Simulation summary

compound; symmetry; system; expt.; functional; remark; result
rhombohedral AlFeLa2O6; #148; Ni at the Fe position (NiFe), 1 in 4; -; PBEsol+U; -; "net spin moment of the cell 16 μB; largest spin moment on one atom 3.720 μB"
trigonal Ga2In2Se3Te; #156; Sb at the Te position (SbTe), 1 in 4; -; PBE+D3(BJ); doubtful: the moment doesn't fit the electron count, so bands are partly filled on this k-mesh; "net spin moment of the cell 0.667 μB; largest spin moment on one atom 0.139 μB"
epsilon-tantalum mononitride; #189; -; volume 11.34 Å³/atom (diffraction); PBE; -; volume 12 Å³ per atom
epsilon-dititanium nitride (001) surface; #136; 4.6 Å film; -; PBE; -; work function 3.5 eV
orthorhombic Mo2S3Se; #31; neutral S vacancy (VS) (site 3 of 3), 24-atom cell; Mo2S3Se (alloy, P63/mmc): optical gap 1.79 eV (1 layer, photoluminescence); HSE06; -; "calculated widest gap near the Fermi level 0.608 eV; calculated gap between filled and empty levels 0.608 eV"
rutile stannic oxide (001) surface; #136; 6.4 Å film; SnO2 (P42/mnm): ionisation energy 8.6 eV; PBE; -; ionization potential 6.9 eV
InGaP2; Pmn21; neutral P vacancy (next to 1 Ga and 3 In), under -2.25% of biaxial strain in the (001) plane, 32-atom cell, from the pure elements; -; SevenNet-0 (machine-learned potential); -; defect formation energy 1.4 eV
orthorhombic AlCuNi (100) surface; #44; 6.9 Å film; -; PBEsol; -; density of states within about 0.2 eV of the Fermi level 0.579 states/eV per atom
monoclinic Ga4In2Se3S3; #8; -; -; r²SCAN+D3(BJ); -; "lattice constant a 19.55 Å; lattice constant b 3.744 Å; lattice constant c 8.338 Å; density 4.736 g/cm³; mean distance to the nearest neighbour 2.406 Å; β of the conventional cell 104.7 °"
cubic InSc3N4; #221; -; -; PET-MAD-S 1.6 (machine-learned potential); -; bulk modulus 197 GPa
monoclinic Rb6IBr5; #12; -; -; PET-MAD-S 1.6 (machine-learned potential); -; volume 37 Å³ per atom
SnGe; F-43m; (110) surface, 4.3 Å film, hydrogen-capped; -; LDA; -; surface energy relative to the bulk and H2 molecules 0.242 J/m²